Computed values

Within r2SCAN+D3(BJ), cinnabar (mercury sulfide) (P3_221) is found to have a calculated minimum direct band gap of 1.724 eV. Experimentally, it has a band gap of 2.0 eV.
Y2ScGaO6 (R-3) (on the lattice of Y2ScAlO6) was studied in B1WC, where its calculated minimum direct band gap equals 6.120 eV and its median optical excitation energy equals 10.15 eV.
Al6GaP4As3 (R3m) (-0.8% biaxial strain in the (0001) plane) was studied in GGA-PBEsol, where its calculated minimum direct band gap equals 1.712 eV.
BeHg3Se2Te2 (Cmm2) was studied in B1WC, where its calculated minimum direct band gap equals 0.909 eV.
Within HSE06 hybrid DFT, cesium sodium scandium chloride double perovskite (-1% biaxial strain in the (001) plane) is found to have a calculated minimum direct band gap of 5.550 eV, an E_strained − E_unstrained of 0.786 meV/atom and a direction-averaged in-plane stress σ_ip (positive for tension) of -0.445 GPa.
Within r2SCAN+D3(BJ), NaHTe (P4/nmm) is found to have a calculated minimum direct band gap of 2.413 eV.
lithium aluminum oxide (LiAlO2) (P6_3/mmc) (at 12 GPa) was studied in M05-2X, where its calculated minimum direct band gap equals 9.062 eV.
Fr2AsOF5 (I4mm) (-2.4% uniaxial strain along [110], other dimensions held) was studied in HSE06 hybrid DFT, where its calculated minimum direct band gap equals 5.286 eV.
cubic perovskite KTO (started as P4mm) was studied in HSE06 hybrid DFT, where its calculated minimum direct band gap equals 4.133 eV, its G_H equals 137.8 GPa, its VRH Young's modulus equals 340.2 GPa, its elastic constant C11 equals 469.6 GPa, its elastic constant C12 equals 85.58 GPa and its elastic constant C44 equals 110.0 GPa. Experiment gives it a smallest direct gap of 4.35 eV (single crystal, spectroscopic ellipsometry), a shear modulus of 124 GPa, a Young's modulus of 316 GPa, a C11 of 431 GPa (cubic, single crystal, 298 K), a C12 of 102.7 GPa (cubic perovskite, single crystal, Brillouin scattering) and a C44 of 109 GPa (at room temperature).
Within HSE06 hybrid DFT, Bi4SnS4 (C2/m) is found to have a calculated minimum direct band gap of 0.209 eV.
C6H7FO3 (P1) was studied in DD-r2SCANH, where its calculated minimum direct band gap equals 9.487 eV.
BaAl4O7 (C2/c) was studied in r2SCAN meta-GGA, where its calculated minimum direct band gap equals 4.354 eV.
Ba5Sb2OTe (P4/mmm) was studied in MN12-SX, where its calculated minimum direct band gap equals 1.001 eV.
Within GW (G₀W₀@HSE06), RbScTe2 (P6_3/mmc) is found to have a calculated minimum direct band gap of 2.783 eV.
Within r2SCAN+D3(BJ), C38H52N2Se2 (P-1) (remark: doubtful: the cell isn't fully relaxed) is found to have a calculated minimum direct band gap of 1.760 eV.
Within HLE17, Ba5N2SeS (Cm) (on the lattice of Sr5N2SeS) is found to have a calculated minimum direct band gap of 1.671 eV.
MgGaSiN3 (Cc) (-1% biaxial strain in the (001) plane) was studied in HSE06 hybrid DFT, where its calculated minimum direct band gap equals 5.276 eV, its E_strained − E_unstrained equals 2.973 meV/atom and its direction-averaged in-plane stress σ_ip (positive for tension) equals -4.426 GPa.
Within HSE06 hybrid DFT, Cd3Hg2Zn3S8 (P3m1) (-1.5% uniaxial strain along [0001], other dimensions held) is found to have a calculated minimum direct band gap of 1.679 eV.
Within DFT-LDA, Sr2ZrPtO6 (I4/m) is found to have a calculated minimum direct band gap of 1.612 eV.
Hg3Bi2S2Cl8 (C2/m) (+1.6% biaxial strain in the (100) plane, other dimensions held) was studied in HSE06@PBE, where its calculated minimum direct band gap equals 3.992 eV. In the lab, unstrained Hg3Bi2S2Cl8 (C2/m) shows a band gap of 3.26 eV (optical measurement).
Within HSE06 hybrid DFT, Sn4Pb2STe5 (P3m1) (+1.5% uniaxial strain along [11-20]) is found to have a calculated minimum direct band gap of 0.577 eV.
Within HSE06+D3, cyclohexaselenium (selenium) (at 1.5 GPa) is found to have a calculated minimum direct band gap of 2.276 eV. Experimentally, Se (P3221) at ambient pressure has a smallest direct gap of 1.95 eV (at an unstated temperature).
Within HSE06@PBE, defect chalcopyrite mercury gallium selenide (I-4) (+3% uniaxial strain along [001], other dimensions held) is found to have a calculated minimum direct band gap of 1.703 eV. Measurements on unstrained HgGa2Se4 (thiogallate, I-4) find a smallest direct gap of 1.95 eV (300 K, optical).
Within GGA-PBEsol, Cd3Zn2Te5 (Cm) (-1.6% biaxial strain in the (100) plane) is found to have a calculated minimum direct band gap of 0.828 eV. In the lab, Zn0.40Cd0.60Te (alloy, F-43m) shows a band gap of 1.84 eV (film, 4.5 K, exciton photoluminescence plus binding energy).
Within M08-HX, CdIn2GeAs4 (I-42m) is found to have a calculated minimum direct band gap of 2.742 eV.
C14N2H6SeS (P1) (at 4.5 GPa) was studied in DFT-LDA, where its calculated minimum direct band gap equals 1.568 eV.
Within PBE0@PBE, Pb2OF2 (P4_2/nmc) (on the lattice of Sn2OF2) is found to have a calculated minimum direct band gap of 4.570 eV.
B3AlP3As (Pmm2) was studied in HSE06 hybrid DFT, where its calculated minimum direct band gap equals 0.816 eV.
C3H6N8 (P-1) was studied in rVV10, where its calculated minimum direct band gap equals 3.822 eV.
SnZrGe2O8 (P-42m) was studied in r2SCAN meta-GGA, where its calculated minimum direct band gap equals 1.859 eV.
Within revM06, lanthanum bromide (LaBr3) (P6_3/mmc) is found to have a calculated minimum direct band gap of 5.810 eV. In experiments on LaBr3 (P63/m), the optical gap is 5.4 eV (10 K, synchrotron luminescence excitation spectra).
H4PbNCl3 (R3) was studied in DSH, where its calculated minimum direct band gap equals 4.897 eV.